{"formula": "LiSr2BrO6", "sg": "Fm-3m", "xc": "r2SCAN meta-GGA", "cell volume per atom [Å3/atom]": 12}
{"formula": "stibivanite (VSb2O5)", "sg": "C2/c", "experimental value": "volume = 14.76 Å³/atom (diffraction)", "xc": "r²SCAN+U+rVV10", "cell volume per atom [Å3/atom]": 14}
{"formula": "InAlSe2", "sg": "I4/mcm", "xc": "r²SCAN+rVV10", "cell volume per atom [Å3/atom]": 25}
{"formula": "Na3Li(SO4)2", "sg": "P-4", "xc": "HSE06 hybrid DFT", "cell volume per atom [Å3/atom]": 15}
{"formula": "Th3Pt3Bi4", "sg": "R3m", "xc": "r2SCAN meta-GGA", "cell volume per atom [Å3/atom]": 31}
{"formula": "BaFeS2", "sg": "C2/c", "xc": "r²SCAN+rVV10", "cell volume per atom [Å3/atom]": 24}
{"formula": "MnNb3N3", "sg": "Pm-3m", "xc": "r2SCAN meta-GGA", "cell volume per atom [Å3/atom]": 12}
{"formula": "NiCoSe2", "sg": "P-3m1", "xc": "DFT (PBE)", "cell volume per atom [Å3/atom]": 15}